DFT results

Compound  Space group  Case  Theory  Remark  Result  measured
Cd4BeSeTe4  I-4m2  -  SOGGA  without LO-TO splitting  highest phonon wavenumber at q = 0 (without LO–TO splitting) 431 cm⁻¹  -
Sc2ZrAg3  P4/mmm  -  vdW-DF-C09  doubtful: it includes the strain energy of another functional's geometry  formation energy from the elements -0.20 eV/atom  -
ZrIn2  Fddd  -  r2SCAN  -  formation energy from the elements -0.17 eV/atom  ZrIn2 (I41/amd): formation enthalpy -114.6 kJ/mol (298 K, drop solution calorimetry in liquid aluminium)
trigonal C1 Si3  P3m1, no. 156  -  HSE06  -  density of states N(E) averaged over approximately E$_F$ ± 0.4 eV 0.108 states/eV per atom  -
Rb2LaAgI6  P-3m1  -  HSE06  -  calculated bandgap 3.54 eV  -
cubic Au1 Ir4 Lu1  F$\bar{4}$3m, no. 216  on the lattice of LuNi4Au  r²SCAN+rVV10  -  density of states N(E) averaged over approximately E$_F$ ± 0.2 eV 0.796 states/eV per atom  -
EuGe2-type barium silicide  -  +1.2% uniaxial strain along [0001]  r2SCAN  -  calculated bandgap 0.00 eV  unstrained BaSi2 (orthorhombic, BaSi2 type, Pnma): band gap 1.3 eV (300 K, indirect; one of two listed values)
cubic trisodium antimonide  -  +0.75% biaxial strain in the (001) plane  PBEsol  -  calculated bandgap 0.46 eV  Na3Sb (hexagonal, Na3As type, P63/mmc): band gap 1.1 eV (n-type)
monoclinic Mo2 Re1 S1 Se5  Cm, no. 8  -0.8% biaxial strain in the (001) plane  r²SCAN+D3(BJ)  -  density of states N(E) averaged over approximately E$_F$ ± 0.2 eV 0.471 states/eV per atom; strain energy per atom 1.353 meV per atom; mean biaxial stress (tension positive) -1.278 GPa  -
tetragonal Ca2 Cl2 F1 H1  P$\bar{4}$m2, no. 115  -  SevenNet-l3i5+D3(BJ) (machine-learned potential)  -  G$_H$ 27.05 GPa; Young's modulus (Voigt–Reuss–Hill average) 69.06 GPa; stiffness matrix element C11 99.42 GPa; stiffness matrix element C12 32.18 GPa; stiffness matrix element C13 39.13 GPa; stiffness matrix element C33 57.44 GPa  -
trigonal Ag2 Ca1 P2 Sr1  P$\bar{3}$m1, no. 164  -  PBEsol  -  formation energy from the elements -0.78 eV/atom  -
trigonal Bi1 Br6 Cs1 Sr1  P312, no. 149  -  LDA  doubtful: it relaxed to a cell whose proportions differ from the given one's by over 8%  volume 39.1 Å³ per atom  -
rhombohedral N2 Zr3  R3m, no. 160  -  HSE06  -  calculated bandgap 0.00 eV  -
monoclinic As2 Au1 Ge1  C2/m, no. 12  -  PET-OMAD-S (machine-learned potential)  -  min. optical phonon freq. at Γ (imag. as negative) 57.30 cm⁻¹  -
ScCoFeGe2  I-4m2  -2.25% biaxial strain in the (001) plane  LDA  -  density of states N(E) averaged over approximately E$_F$ ± 0.2 eV 0.765 states/eV per atom; strain energy per atom 11.11 meV per atom; mean biaxial stress (tension positive) -5.082 GPa  -
tetragonal Fe2 Mn1 Pd3  P4/mmm, no. 123  on the lattice of MnFe2Co3  MS1  -  density of states N(E) averaged over approximately E$_F$ ± 0.2 eV 0.718 states/eV per atom; spin polarization around the Fermi energy -69.67 %; highest spin moment of any atom 3.777 Bohr magnetons  -